{"formula": "KMgAs", "sg": "P4/nmm", "xc": "HSE06 hybrid DFT", "calculated band gap [eV]": 2.03}
{"formula": "LiSr4B3N6", "sg": "Im-3m", "xc": "DD-RSH-CAM with spin-orbit coupling", "calculated band gap [eV]": 4.16}
{"formula": "Mn₁₆Rh₁₅AuSi₁₆", "sg": "Cm", "xc": "r2SCAN meta-GGA", "calculated band gap [eV]": 0.00}
{"formula": "Ca₄Sb₂Te", "sg": "I-42d", "xc": "r2SCAN+rVV10", "calculated band gap [eV]": 1.58}
{"formula": "Tl₂₄Zn₇GeCl₄₀", "sg": "I-4m2", "xc": "HSEsol", "calculated band gap [eV]": 3.42}
{"formula": "B20 RuSi", "experiment": "band gap = 0.26 eV (electrical transport)", "xc": "r2SCAN meta-GGA", "calculated band gap [eV]": 0.30}
{"formula": "Cu₃NbSe₂S₂", "sg": "Cmm2", "xc": "HSE06 hybrid DFT", "calculated band gap [eV]": 2.32}
{"formula": "anhydrous carnotite (KUVO₆)", "xc": "r2SCAN meta-GGA", "calculated band gap [eV]": 2.38}
{"formula": "Al₄SnC₄", "sg": "P6₃mc", "xc": "HSE06 hybrid DFT", "calculated band gap [eV]": 1.45}
{"formula": "CsCuSe₄", "sg": "P2₁2₁2₁", "xc": "r2SCAN meta-GGA", "calculated band gap [eV]": 1.35}
{"formula": "HgThN", "sg": "P2₁/m", "xc": "r2SCAN meta-GGA", "calculated band gap [eV]": 0.00}
{"formula": "AgTa₃O₈", "sg": "Ibam", "xc": "HSE06 hybrid DFT", "calculated band gap [eV]": 3.80}
{"formula": "Nb₃B₃C", "sg": "Cmcm", "xc": "r2SCAN meta-GGA", "calculated band gap [eV]": 0.00}
{"formula": "Na₂LaIO₆", "sg": "R-3", "xc": "HSE06 hybrid DFT", "calculated band gap [eV]": 4.73}
{"formula": "Cd₃BeS₄", "sg": "I-42m", "xc": "DD-RSH-CAM with spin-orbit coupling", "calculated band gap [eV]": 3.26}
{"formula": "wolframite InNbO₄", "xc": "evGW0", "calculated band gap [eV]": 5.32}
{"formula": "Ca₃La₄O₉", "sg": "Cc", "xc": "HSE06 hybrid DFT", "calculated band gap [eV]": 5.41}
{"formula": "CaMg₂Bi₂", "sg": "P-3m1", "xc": "HSE06 hybrid DFT", "calculated band gap [eV]": 1.13}
{"formula": "ErAsSe", "sg": "Pnma", "xc": "vdW-DF3-opt2", "remark": "4f levels left out", "calculated band gap [eV]": 0.00}
{"formula": "Ba3Ga4O9", "sg": "P-1", "xc": "HSE06+D3", "calculated band gap [eV]": 4.76}
{"formula": "Mg₄Te₃S", "sg": "Pmm2", "xc": "G0W0 with spin-orbit coupling", "calculated band gap [eV]": 3.43}
{"formula": "ZnBe₂S₃", "sg": "Fdd2", "xc": "HSE06 hybrid DFT", "calculated band gap [eV]": 4.08}
{"formula": "tetragonal β-Bi₂O₃", "case": "start: r²SCAN", "experiment": "band gap = 2.58 eV (β, indirect)", "xc": "GW (G0W0 from r2SCAN)", "calculated band gap [eV]": 3.16}
{"formula": "LiSbTeO₆", "sg": "P-31c", "xc": "HSE06 hybrid DFT", "calculated band gap [eV]": 4.33}
{"formula": "BaAl2Te2Se2", "sg": "Cccm", "xc": "HSE06 hybrid DFT", "calculated band gap [eV]": 2.89}
{"formula": "Sr3Pd2Ga9", "sg": "Immm", "xc": "r2SCAN+rVV10", "calculated band gap [eV]": 0.00}
{"formula": "Ba₈Sr₂₃CaO₃₂", "sg": "P4/mmm", "xc": "PBE0", "calculated band gap [eV]": 4.64}
{"formula": "Ni₂Mn₃O₈", "sg": "C2/m", "xc": "GGA-PBEsol", "calculated band gap [eV]": 0.30}
{"formula": "MgTa₂O₆", "sg": "Pm-3", "experiment": "MgTa2O6 (P42/mnm): optical gap = 4.28 eV (at an unstated temperature, from the absorption edge in transmission, on a single crystal)", "xc": "r2SCAN+rVV10", "calculated band gap [eV]": 3.49}
{"formula": "GdInBr6", "sg": "C2", "xc": "r2SCAN+rVV10", "calculated band gap [eV]": 3.01}
{"formula": "In2GeSe", "sg": "I41/amd", "xc": "HSE06 hybrid DFT", "calculated band gap [eV]": 0.00}
{"formula": "Na₂ZnSnSe₄", "sg": "I-4", "xc": "HSE06 hybrid DFT", "calculated band gap [eV]": 2.43}